Computed values

## Zn2AlVN4 [I-4]
r2SCAN results
net spin moment: 0.00 μB per atom

## Al5Re3Sm4 [#20], (310) facet
PBEsol results
E_vac − E_F: 3.68 eV

## scandium vanadate (ScVO4) [#63]
HSE06 results
cell volume per atom: 13.1 Å³/atom
observed: ScVO4 (I41/amd): volume 11.72 Å³/atom (diffraction)

## AlPt5Sc2 [#55]
r2SCAN results
formation energy from the elements: -1.20 eV/atom

## LaMg2Zn4 [#139], (112) facet
r2SCAN results
E_vac − E_F: 3.75 eV

## La3O12SrV4 [#6]
r2SCAN results
formation energy from the elements: -3.23 eV/atom

## NaLaTe2 [R-3m], (10-14) surface
r2SCAN+rVV10 results
ionisation energy: 5.03 eV

## gallium(III) arsenide (GaAs)
r2SCAN+rVV10 results
formation energy from the elements: -0.44 eV/atom
observed: formation enthalpy -17 kcal/mol (298 K)

## Ag2S3Ti [#157], chlorine-for-sulfur substitution
r2SCAN+rVV10, against HSE06's band edges results
dopant donor level below the CBM: 0.16 eV
depth of the defect's deepest level from the nearer band edge: 0.16 eV

## Li2MgSnSe4 [P212121]
the study of doping limits (r2SCAN+rVV10, against HSE06's band edges) results
n-type Fermi-level limit below E_C: 0.94 eV

## IrMo8O32Sc7 [#1]
r2SCAN+U results
shear modulus: 94 GPa
Young's modulus: 246 GPa

## ordered Sn1.5Ge1.5N4 [#166]
r2SCAN results
electronic contribution to the dielectric constant from r2SCAN: 6.90

## ruthenium(IV) oxide (RuO2) [#60]
r2SCAN results
weighted surface energy of the Wulff shape: 1.46 J/m^2
Wulff area ratio A_{hkl}/A_total for the dominant form: 41 %
ECS flatness: 1.07
Wulff shape elongation: 1.01
Wulff crystal sphericity: 0.93
energy of formation for a particle 5 nanometres in size: -1.023 eV/atom

## Ca5V3O13 [P-6]
r2SCAN results
stabilisation energy of the self-trapped hole relative to the delocalised hole: 1.28 eV
energy of the self-trapped hole level above the valence band maximum: 2.35 eV

## La2N6ThV2 [#139]
r2SCAN results
net spin moment: 0.00 μB per atom

## Cd2S4Si [#227]
r2SCAN+rVV10 results
hydrogenic donor ionization energy E_D: 13.5 meV
effective Bohr radius of a hydrogenic donor: 37.0 Å
total (electronic + ionic) dielectric constant ε_0 for screening of a point charge: 14.4

## F12Ga5H6InO6 [#2], non-spin-polarized
r2SCAN results
cell volume per atom: 10.0 Å³/atom

## Bi2O8TiW [#17]
r2SCAN results
net spin moment: 0.00 μB per atom

## RbTe20Y7 [#63]
r2SCAN+rVV10 results
cell volume per atom: 32.0 Å³/atom

## Ba3Pt7Ag8 [P-62m], (11-20) surface
r2SCAN results
surface energy per unit area: 1.10 J/m^2

## Cl6MgNa4 [#167]
r2SCAN results
net spin moment: 0.00 μB per atom

## Al8La5O24SrTh2 [#115]
r2SCAN results
shear modulus: 118 GPa
Young's modulus: 296 GPa

## Hg7Mg8Ti [#123], (114) facet
r2SCAN results
non-dissociative H2 adsorption energy with the r2SCAN functional: -0.40 eV

## CuSiTi [#62], non-spin-polarized
r2SCAN results
formation energy from the elements: -0.57 eV/atom